| Formula | Symmetry | System | Method | Remark | Result | measured |
|---|---|---|---|---|---|---|
| Sr$_2$RuC$_{18}$H$_{18}$Cl$_6$ | P$\bar{3}$ | - | r2SCAN+rVV10 | - | rigidity modulus 33 GPa; Young's modulus 79 GPa | - |
| N$_4$ScZr$_3$ | Pm$\bar{3}$m | - | r2SCAN with the coupling to phonons | - | electronic heat capacity coefficient calculated with r2SCAN, after any correction for spin-orbit interaction 8.49 mJ/(mol K²) | - |
| Cd2SeS | Pna21 | - | HSE06 | - | computed direct band gap 1.85 eV; computed band gap including spin-orbit coupling 1.77 eV | - |
| Co$_3$Fe | P4/mmm | - | r2SCAN | - | max. atomic moment 2.99 μB; volume magnetization μ$_{0M}$ 2.23 T; magnitude of the spin polarization at the Fermi level 69 %; energetic preference for ferromagnetism over the lowest-lying alternative ordering 150 meV per magnetic atom | - |
| In$_2$O$_9$Sc$_4$ | P321 | - | HSE06 | - | computed electronic band gap 4.7 eV | - |
| MgNa$_2$S$_4$Sn | P2/m | - | r2SCAN+rVV10 with independent particles and HSE06's gap, where absorption reaches 1 per μm | by direct transitions alone, 0.45 eV above the indirect gap | E(α = 1 μm⁻¹) 2.08 eV | - |
| C15 Cu$_2$Mg | - | - | PBEsol | - | formation energy from the elements -0.1 eV/atom | formation enthalpy -33.9 kJ/mol, or -0.117 eV/atom (Cu2Mg type (C15), 298 K) |
| As$_4$Ge$_3$ | Pnma | - | HSE06 | - | computed direct band gap 1.30 eV; density ρ 4.10 g cm⁻³; energy relative to the most stable decomposition products 10 meV/atom | - |
| BLaO$_3$ | Pnma | - | HSE06 | - | mean atomic volume 12 Å^3/atom | volume 12.39 Å³/atom (296 K, diffraction) |
| BeLa$_2$O$_4$ | P2$_1$/c | - | r2SCAN | - | formation energy from the elements -3.5 eV/atom | - |
| AlMn$_3$V$_4$ | R3m | without spin polarization | r2SCAN | - | density ρ 6.79 g cm⁻³; energy of cohesion 4.12 eV/atom; density of states at the Fermi energy 0.949 per eV per atom | - |
| MgTe | Pnnm | - | r2SCAN+rVV10 | - | bulk modulus K 23 GPa | - |
| CdI2-type S$_2$Si | P$\bar{3}$m1 | - | r2SCAN+rVV10 | - | density ρ 2.79 g cm⁻³; energy of cohesion 4.31 eV/atom | S2Si (Ibam): density 2020 kg/m³ (298 K), cohesive energy 4.21 eV per atom (heats of formation) |
| O$_8$WZnZr$_2$ | P$\bar{1}$ | (210) slab | r2SCAN | - | specific surface energy 0.9 J m-2 | - |
| Ag$_2$Al$_2$MgSe$_5$ | P2$_1$ | - | HSE06 | - | computed direct band gap 2.70 eV | - |
| Cs2VSe3 | Cmcm | - | HSE06 | - | computed direct band gap 1.44 eV; computed band gap including spin-orbit coupling 1.39 eV | - |